When In5BN6 (R3) is calculated with r2SCAN+rVV10, the V/N is 13.4 A^3/atom. When CSi3 (P3m1) is calculated with PET-OMat-S (machine-learned potential), the V/N is 14.8 A^3/atom. We ran PBE on In2PbGeO4 (P-3m1) (at 4 GPa) and found that its V/N is 16.4 A^3/atom. When NbTiO4 (Cmmm) is calculated with SevenNet-l3i5 (machine-learned potential), the V/N is 11.5 A^3/atom. When Si3C2Ge (P3m1) is calculated with PBEsol, the V/N is 13.0 A^3/atom. We ran PBEsol on beta-MoSi2 (P6222) (+1.2% biaxial strain in the (0001) plane) and found that its V/N is 13.5 A^3/atom. In experiments on unstrained MoSi2 (I4/mmm), the volume is 13.42 Å³/atom (diffraction). We ran PET-MAD-S 1.6+D3(BJ) (machine-learned potential) on CdI2-type HfSe2 (-0.8% uniaxial strain along [11-20]) and found that its V/N is 25.0 A^3/atom. We ran PBEsol on B2 CoFe (at 15 GPa) and found that its V/N is 10.5 A^3/atom. Experiment gives CoFe (Pm-3m) at ambient pressure a volume of 11.66 Å³/atom (diffraction). We ran PET-OMat-S (machine-learned potential) on MgAlPO5 (P21/c) and found that its V/N is 12.8 A^3/atom. When AlBAs2 (P3m1) is calculated with PW91, the V/N is 18.6 A^3/atom. When InGaTeSe (Ima2) (+1% uniaxial strain along [100]) is calculated with MACE-MPA-0 (machine-learned potential), the V/N is 29.6 A^3/atom. When Cd2STe (P4/mmm) is calculated with PBE, the V/N is 25.0 A^3/atom. We ran PBE on Na2O (Pn-3m) and found that its V/N is 21.6 A^3/atom. In experiments on Na2O (Fm-3m), the volume is 14.25 Å³/atom (diffraction). We ran r2SCAN on NiCu2Zn (P4/mmm) and found that its V/N is 11.6 A^3/atom. In the lab, NiCu2Zn (P4/mmm) shows a volume of 12.01 Å³/atom (diffraction). When CuAl3 (Pm-3m) is calculated with PBE, the V/N is 15.2 A^3/atom. When InCoO3 (P4mm) (at 6 GPa) is calculated with PBEsol, the V/N is 10.3 A^3/atom.